Calculated properties

With PBEsol, we obtain for Sc2Ti3N4 (space group P-3m1, no. 164) (under biaxial strain of -1% in the (0001) plane) a calculated band gap of 0.00 eV.
With GW (G0W0@PBEsol), we obtain for silver hydride (space group P63mc, no. 186) a calculated band gap of 1.39 eV.
Calculations on Rh3NiGa2 (space group P-3m1, no. 164) (uniaxial strain ∥ [1-100]: -1%) with r2SCAN yield a calculated band gap of 0.00 eV.
With r2SCAN, we obtain for CsPbInCl6 (space group P312, no. 149) (under biaxial strain of +0.75% in the (0001) plane) a calculated band gap of 3.93 eV.
Calculations on UO2Br (space group Cmcm, no. 63) ([100] axis strained by +2.4%, remaining dimensions unchanged) with HSE06+D3(BJ) yield a calculated band gap of 2.38 eV.
With LAK, we obtain for HfV4C4P (space group I4/mmm, no. 139) a calculated band gap of 0.00 eV.
Calculations on YZrNO2 (space group I212121, no. 24) (under 8 GPa) with MS1 yield a calculated band gap of 2.75 eV.
Calculations on SbO2IF8 (space group P21/c, no. 14) (under 8 GPa) with rVV10 yield a calculated band gap of 1.91 eV.
With rev-vdW-DF2, we obtain for WZrSe3Te (space group P-3m1, no. 164) a calculated band gap of 0.00 eV.
Calculations on SrAl2PtO6 (space group R-3, no. 148) with HSE06 yield a calculated band gap of 4.51 eV.
With r2SCAN, we obtain for L12 FePt3 (space group Pm-3m) (remark: not the ground state) a calculated band gap of 0.00 eV.
With HSE06, we obtain for Rb4HfSe4 (space group I-42m, no. 121) (under biaxial strain of +1.5% in the (001) plane) a calculated band gap of 2.93 eV.
Calculations on BaMn2Si2 (space group I4/mmm, no. 139) with PBEsol yield a calculated band gap of 0.00 eV.
Calculations on Rb2O8IBr (space group I-4m2, no. 119) (under 5 GPa) with HSE06 yield a calculated band gap of 4.71 eV.
With M06-HF, we obtain for Cs2Rb2KCuSb2 (space group R-3m, no. 166) a calculated band gap of 5.31 eV.
Calculations on Li2CdSiS2Se2 (space group Cc) (+1.5% biaxial strain in the (001) plane, other dimensions held) with HSE12 yield a calculated band gap of 3.23 eV.
With HSE06, we obtain for CaCu2ZrS4 (space group I222, no. 23) (under 3 GPa) a calculated band gap of 0.69 eV.
With HSE06, we obtain for Ga2B2As3Sb (space group P3m1, no. 156) (under biaxial strain of -1% in the (10-10) plane) a calculated band gap of 0.00 eV.
Calculations on lithium cyanamide (space group I4/mmm, no. 139) (under biaxial strain of -1% in the (001) plane) with HSE06@PBE yield a calculated band gap of 4.87 eV.
Calculations on LaO2 (space group Fm-3m) with HSE06 yield a calculated band gap of 0.00 eV.
Calculations on CaZnGe2O6 (space group R-3, no. 148) with r2SCAN yield a calculated band gap of 3.78 eV.
With RS-DDH, we obtain for Li2SnF6 (space group P321) a calculated band gap of 11.07 eV.
Calculations on Ga2Al4N5P (space group P3m1, no. 156) with PBEsol yield a calculated band gap of 0.00 eV.
With HSE06, we obtain for alpha-PbO2-type SnO2 (space group Pbcn) a calculated band gap of 3.08 eV. When SnO2 (Pbcn) is measured, the band gap is 3.74 eV (film, optical transmission).
With optB88-vdW, we obtain for C10H2I2O2S2 (space group P21/c, no. 14) (under 6 GPa) a calculated band gap of 0.41 eV.
Calculations on double perovskite Ba2MgMoO6 with PBE0 yield a calculated band gap of 4.23 eV. In experiments on it, the band gap is 2.7 eV (powder, diffuse reflectance).
Calculations on Sr3MoO6 (space group P21/c, no. 14) (under 6 GPa) with HSE06 yield a calculated band gap of 3.76 eV.
Calculations on orthorhombic calcium zirconate with evGW0@r2SCAN yield a calculated band gap of 6.12 eV.
With PBEsol, we obtain for LaAu2GaO4 (space group C2/m) a calculated band gap of 0.95 eV.
With HSE06, we obtain for In2Au4BiSb (space group Amm2, no. 38) (uniaxial strain ∥ [010]: +1.6%) a calculated band gap of 0.00 eV.
Calculations on Cu2MnF6 (space group C2/m) with PBEsol+SOC yield a calculated band gap of 0.00 eV.
Calculations on Hf2V3Rh (space group R-3m, no. 166) ((0001)-plane biaxial strain: +1%, cell clamped out of plane) with PBEsol yield a calculated band gap of 0.00 eV.